Computed values

According to DFT (r2SCAN), Ba6AgP (P-31c) has a mean atomic volume of 54.5 Å^3/atom.
At the hybrid DFT (HSE06) level, Mn1 Sb1 Sn2 Te5 (Cmc21, #36) shows a theoretical energy band gap of 0.12 eV.
Experiment gives As3 Ga4 P1 (alloy, F-43m) a band gap of 1.72 eV (film, photoluminescence). At the hybrid DFT (HSE06) level, As3 Ga4 P1 (P-43m, #215) shows a theoretical minimum direct energy gap of 1.67 eV and a theoretical band-gap energy (incl. SOC) of 1.58 eV.
At the r2SCAN+rVV10 level, Al1 Sb2 Sr6 (P-62m, #189) shows a DOS at E_F of 0.32 per eV per atom.
According to DFT (r2SCAN), Ba1 Cs1 O3 Rh1 (C2/m, #12) has a net spin moment of 0.00 μ_B/atom.
At the DFT (r2SCAN) level, Ti9S2 (I41/amd) shows a magnetization of 0.033 T and a spin polarisation at the Fermi level of -6 %.
At the r2SCAN+rVV10 level, Bi1 Te3 Y1 (R3m, #160) shows a mean atomic volume of 34.5 Å^3/atom.
At the DFT (r2SCAN) level, Ca2ZnO3 (Immm) shows an E_hull of 90 meV per atom, a cohesive energy per atom of 4.96 eV atom⁻¹ and a calculated density of 4.33 g/cc.
At the r2SCAN+U level, Co1 F8 Y2 (C2/m, #12) shows an average Bader charge of Y of 2.42 e, an average Bader charge of Co of 1.57 e and an average Bader charge of F of -0.80 e.
At the r2SCAN+U level, Ca1 Cl6 Cu2 Li1 (P-1, #2) shows a formation energy per atom of -1.55 eV atom⁻¹.
At the r2SCAN+U level, Cu2GaF6 (Pnnm) shows an average Bader charge of Cu of 1.16 e, an average Bader charge of Ga of 2.19 e and an average Bader charge of F of -0.75 e.
At the r2SCAN shifted to the HSE06 gap level, F7 K2 Te1 (C2/c, #15) shows a principal refractive index at 589 nm (axis close to the bc-plane normal) of 1.33, a 589 nm refractive index for polarization 6° off the c-axis of 1.39 and a refractive index n_b at 589 nm of 1.43.